First-principles data

| Crystal | Space group | System | Method | Remark | Result | experiment |
|---|---|---|---|---|---|---|
| tetragonal BaScAl | P4/nmm | - | DFT-r2SCAN | - | energy of formation -0.22 eV/atom | - |
| cubic V3W5 | Im-3m | +0.75% biaxial strain in the (110) plane | DFT-PBEsol | - | volume 14.7 Å³/atom | - |
| CsRbF2 | P4/mmm | - | DFT-r2SCAN | - | mean electron mass 0.54 m_e | - |
| Ti6AlGaC2 | Fm-3m | - | DFT-r2SCAN | - | longitudinal speed of sound in a polycrystal 8.042 km/s; transverse speed of sound in a polycrystal 4.751 km/s; elastic Debye temperature 644.0 K | - |
| Si3Ge7 | R3m | - | DFT-r2SCAN | - | calculated smallest direct gap 0.768 eV | - |
| monoclinic Cu2CdSnTeS3 | Cm | - | evGW0@r2SCAN | - | calculated band gap 0.30 eV | - |
| cubic ZnO | F-43m | - | DFT-r2SCAN | - | volume 11.8 Å³/atom | ZnO (P63mc): volume 11.90 Å³/atom (298 K, diffraction) |
| rhombohedral Hf2PdAl3 | R-3m | - | DFT-PBEsol | - | density of states within about 0.2 eV of the Fermi level 0.871 states/eV per atom; shear modulus (Hill average) 86.35 GPa; Young's modulus (Hill average) 215.3 GPa; elastic constant C11 254.8 GPa; elastic constant C12 71.68 GPa; elastic constant C13 87.43 GPa | - |
| tetragonal Hf3AgGa2 | P4/mmm | - | DFT-r2SCAN | - | density 11.79 g/cm³; mean distance to the nearest neighbour 2.916 Å; lattice constant a 3.009 Å; lattice constant c 12.18 Å; mean distance from the Hf site to its first shell of neighbours 3.085 Å | - |
| tetragonal CuHg2GaTe4 | I-42m | - | DFT-HSE06 | - | calculated band gap 0.53 eV | - |
| InAl3As4 | P3m1 | - | SOGGA | without LO-TO splitting | top optical phonon 370 cm-1 | - |
| tetragonal YCu2Ge2 | I4/mmm | - | DFT-HSE06 | - | calculated band gap 0.00 eV | - |
| rhombohedral InAlS3 | R3c | -1.5% uniaxial strain along [0001] | LAK | - | calculated smallest direct gap 2.916 eV | - |
| trigonal Li2SnF6 | P-31m | - | r2SCAN+D3(BJ)-ATM | without LO-TO splitting | top optical phonon 576 cm-1 | - |
| monoclinic InSe2 | C2/m | - | PBEsol+D3(BJ) | doubtful: the gap is so narrow that the bands may be crossed or inverted | calculated band gap 0.08 eV | - |
| tetragonal Ta5Nb3Pt4 | I4mm | - | optB88-vdW | - | density of states within about 0.4 eV of the Fermi level 0.779 states/eV per atom | - |